Calculated properties

We ran r2SCAN on K$_2$ZrTiO$_6$ (P2/m, monoclinic) ((2+2) SL) and found that its volume is 13.4 Å³ per atom.
When K$_2$InGaS$_4$ (P1, triclinic) ((2+2) SL) is calculated with PBEsol (remark: doubtful: the cells may differ in a second way, such as a distortion that only some of them made, so their differences needn't come from the stated change), the computed band gap is 2.53 eV.
When orthorhombic lanthanum tantalate is calculated with HSE06, the volume is 13.7 Å³ per atom. When it is measured, the volume is 13.70 Å³/atom (diffraction).
When MnCuCo4Sn2 (#123) (superlattice with 1/1 periodicity) is calculated with SevenNet-l3i5 (machine-learned potential), the bulk modulus is 136 GPa.
We ran HSE06 on Au$_3$InSb$_2$ (I4/mmm, tetragonal) (remark: doubtful: it includes the strain energy of another functional's geometry) and found that its energy of formation is -0.06 eV per atom.
When CVMo (P3m1, trigonal) ((3+3) SL) is calculated with rev-vdW-DF2, the density of states within about 0.4 eV of the Fermi level is 0.561 states/eV per atom.
When NaLiTa$_2$O$_6$ (R3, rhombohedral) ((1+1) SL) is calculated with PBEsol, the static permittivity is 48.0.
When MgLa$_2$CN (Cmme, orthorhombic) ((2+2) SL) is calculated with PET-OMAD-S (machine-learned potential), the bulk modulus is 70 GPa.